Computed values

[revPBE] tetragonal PbNa (space group P4/mmm): volume = 31 Å³/atom [measured: PbNa (I41/acd): volume 31.04 Å³/atom (diffraction)]